## LaBi2FeO6 (R3)
DFT (PBEsol) results
remark: doubtful
harmonic mean of the directional hole effective masses: 2.075 m_0

## NbWTi2O8 (Pm), -1.5% biaxial strain in the (001) plane
r2SCAN meta-GGA results
computed E_g: 0.00 eV

## GaAlNP (P3m1)
DFT (PBEsol) results
elastic constant C44: 52.55 GPa

## L10 NiZn, +2% equibiaxial strain in (001)
r2SCAN meta-GGA results
DOS near E_F (about ±0.2 eV): 0.317 states/eV per atom
average electron speed at the Fermi level: 7.134 10⁵ m/s

## SiGe (Cm), -1.5% uniaxial strain along [100]
GFN1-xTB (tight binding) results
remark: doubtful: the gap is so narrow that the bands may be crossed or inverted
computed lowest direct band-gap energy E_dir: 0.200 eV

## CoTaSi2 (Pnma)
DFT (PBE) results
largest local spin magnetic moment μ_spin: 0.000 μ_B

## HfSi2O6 (C222)
PBE0@PBE results
computed lowest direct band-gap energy E_dir: 7.704 eV

## θ-aluminum oxide
DFT (PBE) results
a-axis lattice constant: 11.93 Å
b-axis length: 2.940 Å
cell length c: 5.668 Å
D_calc: 3.513 g/cm³
average nearest-neighbor distance: 1.803 Å
cell angle beta (conventional cell): 104.0 deg
experiment: a = 11.854, b = 2.904, c = 5.622 Å (neutron powder diffraction, on the paper's own axes), density = 3600 kg/m³ (θ, approximate value)

## ordered Ta5Ge1.5Si1.5 (Fmm2), under uniaxial strain of +1% in the [100] direction
WC results
DOS near E_F (about ±0.4 eV): 0.377 states/eV per atom

## B4N3As (Imm2)
PBE+D3(BJ) results
DOS near E_F (about ±0.2 eV): 0.056 states/eV per atom

## Bi2Te2Se, sheet
PBEsol+D3(BJ) results
harmonic mean of the directional hole effective masses: 0.312 m_0

## SnMgO2, sheet, -1% in-plane biaxial strain
HSE06@PBE results
VBM depth below vacuum: 5.76 eV